At the r²SCAN level, the Ir5Si4(001) surface (space group P2/m, no. 10) shows a WF of 5.26 eV.

According to r²SCAN, the CuAu7(112) surface (space group I4/mmm, no. 139) has a WF of 4.99 eV.

At the r²SCAN level, the Hf3Ta5C6N3(0001) surface (space group P-31m, no. 162) shows a WF of 3.91 eV.

According to GGA-PBEsol, the Fe4Ni5Al10(110) surface (space group I4/m, no. 87) (no spin) has a WF of 4.39 eV.

At the r²SCAN level, the CrGa4(310) surface (space group Im-3m, no. 229) (no spin) shows a WF of 3.91 eV.

At the r²SCAN level, the NdNiSi2(111) surface (space group Cmcm, no. 63) (no spin) shows a WF of 3.99 eV.

According to r²SCAN, the Mo2MnSi2(201) surface (space group P4/mbm, no. 127) has a WF of 4.78 eV.

At the r²SCAN level, the ZrVZn4(11-20) surface (space group P63mc, no. 186) shows a WF of 4.53 eV.

At the r²SCAN level, the PdBi3(100) surface (space group Im-3, no. 204) shows a WF of 4.23 eV.

According to r²SCAN, the Mg2Ni3Cu(11-26) surface (space group R-3m, no. 166) (no spin) has a WF of 4.12 eV.

According to r²SCAN, the ScHf5N3(310) surface (space group C2/m, no. 12) has a WF of 3.17 eV.

At the r²SCAN level, the filled skutterudite TbFe4P12(310) surface (no spin) shows a WF of 4.23 eV.

At the r²SCAN+rVV10 level, the (20-1) surface of LaTa2O6 (space group C2/m) shows a WF of 4.05 eV.

According to r²SCAN, the PtW2N3(11-20) surface (space group P-6m2, no. 187) has a WF of 4.59 eV.

According to r²SCAN, the Pt5Ga3(011) surface (space group Pmma, no. 51) has a WF of 4.88 eV.

According to r²SCAN, the Hf2Zn2N(0001) surface (space group P-3m1, no. 164) has a WF of 4.26 eV.

According to GGA-PBEsol, the Sc3C2(103) surface (space group Fddd, no. 70) has a WF of 3.44 eV.

At the r²SCAN level, the Sc6Ni5(123) surface (space group Immm, no. 71) (no spin) shows a WF of 3.52 eV.

According to r²SCAN, the Pd4Pb(20-25) surface (space group R-3m, no. 166) has a WF of 4.67 eV.

According to r²SCAN, the ScTl2B(0001) surface (space group R-3m, no. 166) has a WF of 3.83 eV.

At the r²SCAN level, the Pd3Ga2Sn4(0001) surface (space group P-3m1, no. 164) shows a WF of 4.33 eV.

At the r²SCAN level, the SrSn5As4(001) surface (space group P2/m, no. 10) shows a WF of 4.03 eV.

According to r²SCAN, the (103) surface of Ti3TaOs5Ge (space group P21/m) has a WF of 4.70 eV.

At the r²SCAN level, the antiperovskite Co3InN(310) surface shows a WF of 4.28 eV.

According to r²SCAN+rVV10, the Pd3Pb3Bi4(110) surface (space group I-43d, no. 220) has a WF of 3.99 eV.

At the r²SCAN level, the (001) surface of CaFe2As2 (space group I4/mmm) shows a WF of 1.77 eV. In experiments on it, the work function is 2.7 eV (122-type iron arsenide, (001) face, photoemission spectroscopy).

At the r²SCAN level, the ZrFe3(01-18) surface (space group R-3m, no. 166) shows a WF of 3.83 eV.

According to r²SCAN, the (100) surface of CuGaAl (space group F-43m) has a WF of 4.29 eV.

At the r²SCAN level, the ThCr2Si2-type BaNi2As2(103) surface (no spin) shows a WF of 3.56 eV.

According to r²SCAN, the pyrite-type palladium diarsenide(100) surface has a WF of 5.06 eV.

At the r²SCAN level, the BaLaCu4(10-13) surface (space group P6/mmm, no. 191) shows a WF of 2.39 eV.

At the r²SCAN level, the Pd3AuN(111) surface (space group Pm-3m, no. 221) shows a WF of 5.30 eV.